First-principles data

- Be4HfTi3Si4 (space group P2/m), +4.5% shear strain between [010] and [001]: DFT (PBEsol) calculated band gap Eg 0.00 eV
- rhombohedral ZnSiN2 (zinc silicon nitride) (space group R3m), biaxially strained by +0.5% in the (0001) plane: PBE0@PBE calculated band gap Eg 2.70 eV
- KSe (space group P-62m), on the lattice of KTe: HSE06@PBE calculated band gap Eg 1.77 eV
- tetragonal ZrTaCN (space group P4/mmm), lattice fixed to that of TaNbCN: DFT (PBEsol) calculated band gap Eg 0.00 eV
- NdAu2Si2 (space group I4/mmm): DFT (PBEsol) (remark: not the ground state) calculated band gap Eg 0.00 eV
- 2H delafossite copper gallium oxide, biaxially strained by -1% in the (0001) plane: DFT-LDA calculated band gap Eg 0.77 eV [measured: unstrained CuGaO2 (Pna21): band gap = 1.47 eV (powder, diffuse reflectance absorption edge)]
- RuIrCo (space group P3m1), at 12 GPa: DFT (PBE) calculated band gap Eg 0.00 eV
- Zr3N4 (space group Fd-3m): DFT (PBEsol) calculated band gap Eg 0.50 eV [measured: Zr3N4 (phase not stated): band gap = 2.2 eV (approximate value)]